Computed values

| crystal | symmetry | case | experiment | method | remark | result |
|---|---|---|---|---|---|---|
| ordered Sc0.6Al0.2Ga0.2N | Imm2, #44 | - | - | PW91 | - | calculated bandgap 0.85 eV |
| TiNbCN | P4/mmm | - | - | MACE-MPA-0 (machine-learned potential) | - | lowest zone-center optical phonon frequency (negative if imaginary) 177.1 cm^-1 |
| TiZr2O6 | P-3m1, #164 | - | - | r2SCAN meta-GGA | - | cell volume per atom 10.4 Å^3/atom |
| CdHgPF | P-6m2, #187 | - | - | DFT-LDA | - | E_form -0.72 eV per atom |
| Sr2ZrRuO6 | I4/m, #87 | (001) plane strained biaxially by +4.5% | - | r2SCAN meta-GGA | - | lattice parameter along the a axis 5.922 Å; c-axis lattice parameter 7.921 Å; crystallographic density D_x 5.542 g/cm³; average nearest-neighbor distance 2.158 Å; minimum distance from Ru to its nearest neighbors 1.925 Å; longest Ru–X distance (X = first-shell neighbor) 2.069 Å |
| Mo2S3Se | - | sheet, +2.4% biaxial strain in its plane | - | Stillinger-Weber (force field) | - | E_strain 12.67 meV per atom; avg. in-plane σ_2D (tension > 0) 2.739 N/m |
| CaF2 | P42/mnm, #136 | (001) plane strained biaxially by +2.4% | unstrained CaF2 (Fm-3m): band gap 12.1 eV | DFT (PBE) | - | calculated bandgap 6.71 eV |
| MgPbO3 | R-3 | at 5 GPa | - | PBEsol+SOC | - | calculated bandgap 1.23 eV |
| W2TiIrO8 | Cmm2, #35 | - | - | AM05 | - | cell volume per atom 10.9 Å^3/atom |
| TaSnSe4 | - | sheet | - | LDA (VWN) | - | density of states within about 0.2 eV of the Fermi energy 0.452 states/eV per atom |
| HfSnS4 | Pc | - | - | PBE0 | - | calculated bandgap 1.72 eV |
| Zn5HgSe2Te4 | P3m1 | - | - | DFT (PBE) | - | E_form -0.45 eV per atom |
| Pd4AuAgSn4 | Pm, #6 | - | - | optB88-vdW | - | E_form -0.31 eV per atom |
| HgPbBi2 | P3m1 | - | - | DFT (PBE) | - | density of states within about 0.2 eV of the Fermi energy 0.303 states/eV per atom |
| LiGaSSe | - | two-dimensional crystal | - | DFT (PBEsol) | doubtful | E_vac − E_F 5.87 eV |
| 2H-PbI2 | P-3m1, #164 | (0001) plane strained biaxially by -3.6% | PbI2 (layered hexagonal, P-3m1): highest zone-centre phonon 94.1 cm⁻¹ (film, 300 K, Raman) | PBE+D3(BJ) | without LO-TO splitting | top zone-centre optical mode 121 cm^-1 |
| PbSb2O6-type CaSb2O6 | - | (10-10) plane strained biaxially by +1.6% | - | WC | - | calculated minimum direct band gap 2.866 eV |
| Rb2Sn2O5 | P4/mmm, #123 | - | - | DFT (PBEsol) | - | cell volume per atom 16.2 Å^3/atom |
| Zr3Sn | Fm-3m, #225 | - | - | PET-OMat-S (machine-learned potential) | without LO-TO splitting | top zone-centre optical mode 176 cm^-1 |
| MgNiO2 | R-3m | -1.2% biaxial strain in the (0001) plane | - | MACE-MPA-0 (machine-learned potential) | - | E_strain 3.300 meV per atom; mean in-plane stress (negative in compression) -4.599 GPa |
| ordered Cd0.5Zn0.5Te | R3m, #160 | - | - | DFT (PBEsol) | - | crystallographic density D_x 5.797 g/cm³; average nearest-neighbor distance 2.677 Å; lattice parameter along the a axis 4.432 Å; c-axis lattice parameter 21.87 Å; average distance from the Te site to its 4 nearest neighbors 2.723 Å |
| CoVAsO6 | Cc, #9 | - | - | HSE06 hybrid DFT | - | maximum local spin moment 2.561 μ_B |
| Ru3Co | Imm2, #44 | - | - | DFT (PBEsol) | - | density of states within about 0.2 eV of the Fermi energy 1.065 states/eV per atom; Fermi-surface average of v_F 3.859 10⁵ m/s; electron spin polarization in an energy window around E_F 5.41 %; maximum local spin moment 0.505 μ_B |
| chalcopyrite CuAlSe2 | I-42d | - | band gap 2.71 eV (chalcopyrite) | HSE06 hybrid DFT | - | calculated minimum direct band gap 2.114 eV |